CuAlBr4 (P-42c): calculated and measured properties

Volume: experiment: 29.04 Å³/atom (293 K, diffraction) | calculated: HSE06+D3 27.54 Å³/atom; r²SCAN+rVV10 27.8 Å³/atom; rev-vdW-DF2 28.36 Å³/atom; r²SCAN 29.33 Å³/atom; r²SCAN+D4 28.33 Å³/atom
Lattice constant a: experiment: 5.732 Å (single crystal, single-crystal X-ray diffraction) | calculated: r²SCAN 5.768 Å
Band gap: experiment: 4.39 eV (optical gap, powder, diffuse reflectance onset) | calculated: r²SCAN+rVV10 2.71 eV; rev-vdW-DF2 2.13 eV; HSE06+D3 4.04 eV; HSE06 3.99 eV; r²SCAN 2.69 eV; DD-r²SCANH with spin-orbit coupling 5.32 eV; r²SCAN+D4 2.74 eV